When V$_2$O$_2$Se in I4$_1$md (4.5 GPa) is calculated with DFT (PBEsol), the density of states within about 0.2 eV of the Fermi level is 0.844 states/eV per atom.
We ran SevenNet-l3i5+D3(BJ) (machine-learned potential) on ordered Hf$_{0.75}$Zr$_{0.25}$O$_2$ in I$\bar{4}$2m and found that its volume is 11.2 Å³ per atom.
We ran DFT (r2SCAN) on Mo$_2$NbHfC$_2$ in P3m1 and found that its formation energy is -0.45 eV per atom.
When WSnS$_3$Se in Ima2 is calculated with SevenNet-0 (machine-learned potential), the lowest optical phonon at the zone centre (negative if imaginary) is -74.49 cm⁻¹.
When VNb$_2$TaO$_{10}$ in Pm is calculated with DFT (LDA) (remark: doubtful: it includes the strain energy of another functional's geometry), the formation energy is -2.89 eV per atom.
When MgSnGe$_2$N$_4$ in Cm is calculated with DFT (PBE), the theoretical band gap is 0.81 eV.
When K4Na4SiGe3As8 in C2 is calculated with DFT (PBE), the hole mass (harmonic mean over directions) is 1.355 m_e.
We ran PET-OMat-S (machine-learned potential) on Fe5Co3Pt2 in P4/mmm (remark: without LO-TO splitting) and found that its highest zone-center phonon is 262 cm⁻¹.
We ran DFT (LDA) on beta-chromium(III) phosphate in Cmcm (remark: not the ground state) and found that its volume is 9.9 Å³ per atom. Measurements on CrPO4 (Imma) find a volume of 11.74 Å³/atom (diffraction).
When MoNbS$_4$ in P$\bar{6}$m2 is calculated with PBE+D3(BJ), the formation energy is -1.09 eV per atom.
When Hf2ZrSe6 in P-3m1 (+0.8% biaxial strain in the (0001) plane) is calculated with rev-vdW-DF2, the theoretical band gap is 0.37 eV.
When ordered In$_{0.5}$Al$_{0.5}$P$_{0.5}$As$_{0.5}$ in P3m1 is calculated with GW (G₀W₀@PBE), the theoretical smallest direct gap is 1.971 eV.
We ran DFT (LDA) on boron antimonide in P$\bar{6}$m2 and found that its volume is 21.7 Å³ per atom.
We ran PBE+D3(BJ) on Cs$_3$Cl$_2$Br in P$\bar{6}$m2 and found that its lowest optical phonon at the zone centre (negative if imaginary) is 34.85 cm⁻¹.
When GeSi$_5$ in Imm2 (+3% uniaxial deformation along [001]) is calculated with revPBE, the volume is 21.6 Å³ per atom.
We ran DFT (PBE) on cubic perovskite PTO (initial space group: Pm-3m) (remark: without LO-TO splitting) and found that its highest zone-center phonon is 462 cm⁻¹. When PbTiO3 (tetragonal, P4mm) is measured, the highest zone-centre phonon is 794 cm⁻¹ (single crystal, A1(LO3) mode, Raman).
When sulfur in Pbam is calculated with DFT (PBE) (remark: doubtful), the lattice constant a is 4.734 Å.
We ran r2SCAN+D3(BJ) on gray tin (tin) and found that its density of states within about 0.2 eV of the Fermi level is 0.028 states/eV per atom.
We ran RPBE on Al$_2$YLaO$_6$ in P4/mmm (remark: doubtful: it includes the strain energy of another functional's geometry) and found that its formation energy is -3.11 eV per atom.
We ran MS2 on Ge2Fe2O5 in P-3m1 and found that its magnetic moment is 0.91 μB per atom.
We ran SCAN on MnNbZr in Imma (+1.6% uniaxial deformation along [001]) and found that its magnetic moment is 0.31 μB per atom.
We ran DFT (PBE) on cubic perovskite KNiF3 in Pm-3m (+2.4% uniaxial strain along [110]) (remark: doubtful) and found that its hole mass (harmonic mean over directions) is 9.106 m_e.
When PbCaTe$_2$ in P4/mmm (biaxial ε$_∥$ = +0.8%, (001) plane) is calculated with DFT (LDA) (remark: doubtful), the hole mass (harmonic mean over directions) is 0.109 m_e.
We ran hybrid DFT (HSE06) on barium fluoride in Fm$\bar{3}$m (lattice fixed to that of SrF$_2$) and found that its theoretical band gap is 9.49 eV. As measured, unstrained BaF2 (fluorite, Fm-3m) has a band gap of 10.59 eV (low temperature).